Computed values

We ran hybrid DFT (HSE06) on rhombohedral LiGdS2 in R-3m, No. 166 and found that its calculated bandgap energy is 2.83 eV.
We ran hybrid DFT (HSE06) on hexagonal Ba2Sn3O8 in P6_3mc, No. 186 and found that its calculated bandgap energy is 3.53 eV.
When chalcopyrite MgSiP2 in I-42d is calculated with r2SCANh, the calculated bandgap energy is 2.08 eV. Experimentally, it has a band gap of 2.34 eV (chalcopyrite, UV-vis-NIR transmittance).
We ran hybrid DFT (HSE06) on monoclinic Rb2Sb4S7 in P2_1/c, No. 14 and found that its calculated bandgap energy is 1.86 eV.
We ran DFT (r2SCAN) on hexagonal Ba5Nb3O13 in P6_3/m, No. 176 and found that its calculated bandgap energy is 1.90 eV.
When tetragonal ordered Mg0.5Cd0.5S in I-42d, No. 122 is calculated with HSEsol, the calculated bandgap energy is 3.17 eV.
We ran DFT (r2SCAN) on orthorhombic ZrTi2Ge in Cmcm, No. 63 and found that its calculated bandgap energy is 0.00 eV.
We ran DFT (r2SCAN) on orthorhombic NaScCl4 in Pbcn, No. 60 and found that its calculated bandgap energy is 4.25 eV.
When trigonal InSiO3 in P-31m, No. 162 is calculated with hybrid DFT (HSE06), the calculated bandgap energy is 4.35 eV.
We ran hybrid DFT (HSE06) on cubic scandium oxide and found that its calculated bandgap energy is 5.72 eV. Measurements on it find a band gap of 6.0 eV (approximate).
We ran r2SCAN+rVV10 on monoclinic Ba3Ge2N2 in P2_1/m, No. 11 and found that its calculated bandgap energy is 0.00 eV.
We ran G0W0 with spin-orbit coupling on orthorhombic In2AlN3 in Cmc2_1, No. 36 and found that its calculated bandgap energy is 2.24 eV.